{"formula": "trigonal WTaSi2C4", "sg": "P3m1", "xc": "HSE06", "volume [Å3/atom]": 12}
{"formula": "trigonal Pt3Ge2", "sg": "P-3m1", "experiment": "Pt3Ge2 (Pnma): volume 15.83 Å³/atom (diffraction)", "xc": "GGA-PBEsol", "volume [Å3/atom]": 17}
{"formula": "tetragonal RbCsAu4P2", "sg": "I-4m2", "xc": "PET-OMat-S (machine-learned potential)", "volume [Å3/atom]": 34}
{"formula": "trigonal GaB2P3", "sg": "P3m1", "case": "(0001)-plane biaxial strain: -0.8%", "xc": "TM", "volume [Å3/atom]": 14}
{"formula": "NaNbS2", "sg": "P63/mmc", "experiment": "volume 17.81 Å³/atom (diffraction)", "xc": "GGA-PBEsol", "volume [Å3/atom]": 17}
{"formula": "monoclinic In3GaP3As", "sg": "Pm", "case": "(001)-plane biaxial strain: -2.25%", "xc": "GGA-PBEsol", "volume [Å3/atom]": 24}
{"formula": "rhombohedral LaAuGa2", "sg": "R-3m", "case": "(0001)-plane biaxial strain: -1.5%", "xc": "HSE06", "volume [Å3/atom]": 22}
{"formula": "orthorhombic TiNbGaAl", "sg": "Pmmm", "xc": "HSE06", "volume [Å3/atom]": 16}
{"formula": "hexagonal La2O", "sg": "P63mc", "xc": "MACE-MPA-0 (machine-learned potential)", "volume [Å3/atom]": 24}
{"formula": "rhombohedral BeZn3STe3", "sg": "R3m", "xc": "GGA-PBEsol", "volume [Å3/atom]": 24}
{"formula": "monoclinic Sr2ZnO2Br2", "sg": "C2/m", "xc": "OFR2", "volume [Å3/atom]": 21}
{"formula": "PtCu", "sg": "P4mm", "xc": "BLYP", "volume [Å3/atom]": 15}
{"formula": "2H-barium nickel trioxide", "sg": "P63/mmc", "case": "ε_[0001] = -3%, uniaxial", "experiment": "unstrained BaNiO3 (P63/mmc): volume 13.20 Å³/atom (diffraction)", "xc": "OFR2", "volume [Å3/atom]": 13}
{"formula": "hexagonal HfCuGa", "sg": "P-6m2", "xc": "SCAN+rVV10", "volume [Å3/atom]": 16}
{"formula": "SrPt3Zn2", "sg": "P6/mmm", "xc": "optB88-vdW", "volume [Å3/atom]": 19}
{"formula": "Se", "sg": "C2/m", "case": "at 4 GPa", "experiment": "Se (P21/c) at ambient pressure: volume 30.28 Å³/atom (diffraction)", "xc": "rVV10", "volume [Å3/atom]": 23}